Simulation summary

Compound; Space group; Case; Functional; Remark; Result; lab value
ordered Hf0.25Zr0.75C; R-3m; N_C defect (next to 6 Zr), 1 out of 16; HSE06; -; substitution energy -2.3 eV; -
InGa3N4; P-4m2; -; M06-SX; -; "computed widest gap near the Fermi level 2.365 eV; computed gap between filled and empty levels 2.365 eV"; InGa3N4 (alloy, P63mc): band gap = 2.55 eV (film, 105 nm, 295 K, optical transmission)
Mg3Rh2Y3Zn; P31m; neutral V_Mg defect, calculated in a cell of 27 atoms; r²SCAN+rVV10; -; density of states within about 0.4 eV of the Fermi level 0.644 states/eV per atom; -
MnFe2; Fmmm; (001) surface, 6.0 Å film; WC; doubtful: it includes the strain energy of another functional's geometry; surface energy 3.0 J/m²; -
Ge3N8SiZr2; Imm2; neutral V_Ge defect (4-fold site), 28-atom cell, chemical potentials of the pure elements; SCAN; doubtful: it includes the strain energy of another functional's geometry; formation energy 6.7 eV; -
GePt7; Fm-3m; neutral V_Pt defect (next to 12 Pt), calculated in a cell of 32 atoms; rev-vdW-DF2; -; density of states within about 0.4 eV of the Fermi level 0.995 states/eV per atom; -
AlFeMn(110) surface; I4mm; 9.4 Å thin film; PBEsol; doubtful; computed band gap 0.0 eV; -
ordered Cu3In0.5Ga0.5; P-6m2; neutral V_Cu defect (site 1 of 2), 24-atom cell, chemical potentials of the pure elements; MACE-MPA-0 (machine-learned potential); -; formation energy 0.6 eV; -
Sr2MgSn; Fm-3m; (110) surface, 14.2 Å film; HSE06; doubtful: it includes the strain energy of another functional's geometry; surface energy 0.6 J/m²; -
CsAuS; Cmcm; -; TM; -; computed smallest direct gap 2.076 eV; -
Ni4Pd3(11-20) surface; R3m; 5.2 Å thin film; r2SCAN; -; computed band gap 0.0 eV; -
ZrPd5As; P4/mmm; neutral As-on-Pd antisite (11-fold site), 28-atom cell; r2SCAN; -; "mean outward shift of the defect site's first shell of neighbours 0.043 Å; largest shift of a host atom 0.134 Å"; -